SnHf2CaS6 (#12) by r²SCAN+rVV10 -> theoretical VBM–CBM gap 1.53 eV
clathrate-I Pt3Ba4Si20 by r2SCAN meta-GGA -> E_f -0.41 eV/atom
tellurium dioxide (#14) by r²SCAN+rVV10 -> atomic volume 14.9 Å³ per atom [observed: TeO2 (P41212): volume 14.66 Å³/atom (diffraction)]
SnGaCo (#166) by r2SCAN meta-GGA (remark: with spin-orbit coupling) -> formation energy ΔE_cp relative to the most competing phases 141 meV/atom
Pa2GeO6 (#2) by r2SCAN meta-GGA -> theoretical minimum direct band gap 2.09 eV
NbRuB (Pmma) by r2SCAN meta-GGA -> E_f -0.63 eV/atom
NiPdTe3 (P63mc), no spin by r²SCAN+rVV10 -> E_f -0.26 eV/atom
Pt2CuAl (P4/mmm), (111) surface by r2SCAN meta-GGA -> E_surf 1.71 J/m2
Cu10Li12Te11 (#5) by r²SCAN+rVV10 -> atomic volume 18.8 Å³ per atom
AlGa2N3 (#115) by r2SCAN meta-GGA -> E_f -0.95 eV/atom
Li3As4O12 (#12) by r²SCAN+rVV10 -> bulk elastic modulus 97 GPa
NiBF5 (#15) by r²SCAN+U -> maximum atomic magnetic moment μ_max 1.73 μ_B, volume magnetization μ_0M 0.00 T, energy gain of the FM state over the most stable alternative spin configuration -7 meV per magnetic atom
AcSCl (F-43m) by HSE06's gap, shifted by Allen-Heine-Cardona theory (r²SCAN) and a learned potential's expansion (of a structure that only it relaxed) -> renormalized bandgap at 300 K with phonons from r²SCAN 4.25 eV
Li15CuNi4P8O32 (#1) by r²SCAN+U -> modulus of elasticity in shear 31 GPa, Young's modulus (Y) 78 GPa
cadmium(II) sulfide (#12) by HSE06 hybrid DFT -> theoretical VBM–CBM gap 2.16 eV [observed: CdS (phase not stated): band gap 2.4 eV (bulk macrocrystals)]
CdTi4As6O24 (#148) by r2SCAN meta-GGA -> ρ 3.91 g/cm^3, formation energy ΔE_cp relative to the most competing phases 0 meV/atom, cohesive energy of the solid 5.02 eV/atom